| Compound | Symmetry | System | Method | Atomic volume [Å³ per atom] | experimental value |
|---|---|---|---|---|---|
| GaIn2ScO6 | R3 | +1.5% equibiaxial strain in (0001) | DFT (PBE) | 12.3 | - |
| aluminum orthophosphate | P-421m | - | CHGNet 0.3.0 (machine-learned potential) | 8.2 | AlPO4 (P3121): volume = 12.86 Å³/atom (diffraction) |
| TaReS2Te2 | P3m1 | - | rev-vdW-DF2 | 22.3 | - |
| SbGaN2 | P3m1 | - | PET-MAD-S 1.6 (machine-learned potential) | 16.5 | - |